DFT results

MACE-MPA-0+D3(BJ) (machine-learned potential) predicts that La2Cl3I3 (space group Amm2) (remark: without LO-TO splitting) has a maximum zone-center phonon frequency (no LO-TO splitting) of 223 cm^-1.
DFT-r2SCAN predicts that niobium monophosphide (space group P-6m2) (remark: without LO-TO splitting) has a maximum zone-center phonon frequency (no LO-TO splitting) of 367 cm^-1. When NbP (non-centrosymmetric body-centred tetragonal (NbAs type), I41md) is measured, the highest zone-centre phonon is 389.2 cm⁻¹ (single crystal, 300 K, polarized micro-Raman).
MACE-MPA-0 (machine-learned potential) predicts that AlC6Ta8Ti (space group P-6m2) (remark: without LO-TO splitting) has a maximum zone-center phonon frequency (no LO-TO splitting) of 641 cm^-1.
DFT (LDA) gives cadmium(II) telluride (space group P6422) (remark: without LO-TO splitting) a maximum zone-center phonon frequency (no LO-TO splitting) of 177 cm^-1. In experiments on CdTe (F-43m), the highest zone-centre phonon is 141 cm⁻¹ (Raman scattering).
rVV10 predicts that ReTe2 (space group Pa-3) (remark: without LO-TO splitting) has a maximum zone-center phonon frequency (no LO-TO splitting) of 164 cm^-1.
DFT-r2SCAN predicts that NaCl-type caesium chloride (at 2 GPa) (remark: without LO-TO splitting) has a maximum zone-center phonon frequency (no LO-TO splitting) of 129 cm^-1. As measured, CsCl (Pm-3m) has a highest zone-centre phonon of 101 cm⁻¹ (film, far-infrared transmission).
Stillinger-Weber (force field) gives a sheet of WTe2 (+0.8% biaxial strain in its plane) (remark: without LO-TO splitting) a maximum zone-center phonon frequency (no LO-TO splitting) of 264 cm^-1.
SevenNet-0 (machine-learned potential) gives a sheet of boron antimonide (biaxial in-plane strain ε = +2%) (remark: without LO-TO splitting) a maximum zone-center phonon frequency (no LO-TO splitting) of 428 cm^-1.